1. GaP: r2SCAN (remark: doubtful: the k-points may have missed a band edge, or a crossing of bands) calculated widest gap near the Fermi level 1.926 eV, calculated gap between filled and empty levels 1.926 eV; vs lab value: band gap = 2.26 eV (zinc blende, indirect)
2. cubic Na3CaYSe4 (P-43m), lanthanum at the yttrium position, 1 of 4 replaced: HSE06 calculated widest gap near the Fermi level 3.553 eV, calculated gap between filled and empty levels 3.553 eV
3. monoclinic MgZn4Se3Te2 (Cm), neutral zinc-on-tellurium antisite (next to 4 Zn), supercell size: 30 atoms: r2SCAN calculated widest gap near the Fermi level 0.835 eV, calculated gap between filled and empty levels 0.835 eV
4. monoclinic GeSi5N8 (Pm): rSCAN calculated widest gap near the Fermi level 4.803 eV, calculated gap between filled and empty levels 4.803 eV
5. CdZnTe2 (P3m1): PBE calculated widest gap near the Fermi level 0.829 eV, calculated gap between filled and empty levels 0.829 eV
6. orthorhombic GeSiO4 (Cmmm), neutral vacancy on the oxygen sublattice (next to 2 Ge and 1 Si), supercell size: 48 atoms: HSE06@PBE calculated widest gap near the Fermi level 3.953 eV, calculated gap between filled and empty levels 3.953 eV
7. trigonal GaAlN2 (P3m1): PBE0@PBE calculated widest gap near the Fermi level 4.645 eV, calculated gap between filled and empty levels 4.645 eV
8. monoclinic YSc2InN4 (P2/m), neutral vacancy on the indium sublattice, supercell size: 32 atoms: r2SCAN (remark: doubtful: the moment doesn't fit the electron count, so bands are partly filled on this k-mesh) calculated widest gap near the Fermi level 1.059 eV, calculated gap between filled and empty levels 0.000 eV
9. Al4Se3S (P3m1): PBEsol+D3(BJ) calculated widest gap near the Fermi level 0.879 eV, calculated gap between filled and empty levels 0.879 eV
10. rhombohedral Li2TaNbO6 (R3), manganese at the lithium position (site 1 of 2), 1 of 8 replaced: SCAN (remark: doubtful: the moment doesn't fit the electron count, so bands are partly filled on this k-mesh) calculated widest gap near the Fermi level 1.843 eV, calculated gap between filled and empty levels 0.000 eV
11. SiPBr (Ima2), Te substituting for Br, 1 in 10: LDA (remark: doubtful) calculated widest gap near the Fermi level 0.327 eV
12. rock-salt RbH (Fm-3m): PBEsol+D3 calculated widest gap near the Fermi level 2.680 eV, calculated gap between filled and empty levels 2.680 eV; vs lab value: band gap = 4.91 eV (powder, optical transmission)
13. orthorhombic KY2CuS4 (Cmcm): r²SCAN+D3(BJ) calculated widest gap near the Fermi level 1.139 eV, calculated gap between filled and empty levels 1.139 eV
14. monoclinic Y6ScGaN8 (C2/m), neutral gallium-on-yttrium antisite (site 3 of 3), supercell size: 32 atoms: B3LYP calculated widest gap near the Fermi level 2.151 eV, calculated gap between filled and empty levels 2.151 eV
15. rhombohedral Li5NCl2 (R-3m), carbon at the nitrogen position, 1 of 4 replaced: PBEsol (remark: doubtful: the moment doesn't fit the electron count, so bands are partly filled on this k-mesh) calculated widest gap near the Fermi level 1.180 eV, calculated gap between filled and empty levels 0.000 eV
16. orthorhombic InGaPAs (I212121), cadmium at the indium position, with 25% cadmium: MS2 calculated widest gap near the Fermi level 0.793 eV, calculated gap between filled and empty levels 0.000 eV
17. orthorhombic Pb3SSe2 (Immm), neutral vacancy on the selenium sublattice, supercell size: 30 atoms: PBE (remark: doubtful) calculated widest gap near the Fermi level 0.398 eV, calculated gap between filled and empty levels 0.398 eV
18. tetragonal ZnAlInSe4 (I-4): HSE06@PBE calculated widest gap near the Fermi level 2.508 eV, calculated gap between filled and empty levels 2.508 eV
19. Mg3NH3 (Pm-3m), neutral H vacancy, 56-atom cell: r²SCAN+D3(BJ) calculated widest gap near the Fermi level 1.729 eV, calculated gap between filled and empty levels 1.188 eV
20. rhombohedral Ge3Si3N8 (R3), neutral interstitial silicon, supercell size: 28 atoms: PBE+D3(BJ) calculated widest gap near the Fermi level 1.687 eV, calculated gap between filled and empty levels 1.687 eV
21. 1T-SnS2, antimony at the tin position, -2.4% biaxial strain in the (0001) plane, 1/9 doping: vdW-DF-C09 calculated widest gap near the Fermi level 0.419 eV, calculated gap between filled and empty levels 0.000 eV; vs lab value: undoped SnS2 (CdI2 type, P-3m1): band gap = 2.21 eV (single crystal, 300 K, indirect, allowed transitions, optical absorption)
22. rhombohedral CdZnGe2O6 (R3), neutral vacancy on the germanium sublattice (site 2 of 2), supercell size: 40 atoms: SCAN calculated widest gap near the Fermi level 1.520 eV, calculated gap between filled and empty levels 0.000 eV
23. CdTe, antimony at the cadmium position, 1 of 16 replaced: PBE calculated widest gap near the Fermi level 0.872 eV, calculated gap between filled and empty levels 0.000 eV; vs lab value: undoped CdTe (sphalerite, F-43m): band gap = 1.5 eV (at Γ)
24. monoclinic GeSi2N4 (Pm), cerium at the silicon position (site 1 of 4), 1 of 12 replaced: PBE0 calculated widest gap near the Fermi level 3.963 eV, calculated gap between filled and empty levels 3.963 eV
25. delafossite AgAlO2 (R-3m), indium at the aluminum position, 1 of 7 replaced: HSE06@PBE calculated widest gap near the Fermi level 2.570 eV, calculated gap between filled and empty levels 2.570 eV; vs lab value: undoped AgAlO2 (R-3m): optical gap = 3.6 eV (powder, diffuse reflectance)
26. HfTiZr2O8 (I-42m): HSEsol calculated widest gap near the Fermi level 5.067 eV, calculated gap between filled and empty levels 5.067 eV
27. rhombohedral In2GaAlO6 (R3), neutral gallium-on-indium antisite (site 1 of 2), supercell size: 40 atoms: PBE calculated widest gap near the Fermi level 1.942 eV, calculated gap between filled and empty levels 1.942 eV
28. orthorhombic SnPN3 (Amm2): PBE+D3 calculated widest gap near the Fermi level 1.331 eV, calculated gap between filled and empty levels 1.331 eV
29. monoclinic Al7InP6As2 (C2): B3LYP calculated widest gap near the Fermi level 2.936 eV, calculated gap between filled and empty levels 2.936 eV
30. HfTiV2O8 (Cm): PBEsol0 (remark: doubtful) calculated widest gap near the Fermi level 3.446 eV
31. chalcopyrite MgSiN2, neutral vacancy on the magnesium sublattice, supercell size: 32 atoms: PBE0@PBE calculated widest gap near the Fermi level 2.441 eV, calculated gap between filled and empty levels 1.786 eV, net spin moment of the cell 2 μB, largest spin moment on one atom 0.164 μB; vs lab value: undoped MgSiN2 (wurtzite-type superstructure, orthorhombic, Pna21): band gap = 5.6 eV (powder, X-ray absorption and emission spectroscopy)
32. TlInP2S7 (C2), neutral S vacancy (site 2 of 4), 33-atom cell: BLYP calculated widest gap near the Fermi level 1.552 eV, calculated gap between filled and empty levels 1.552 eV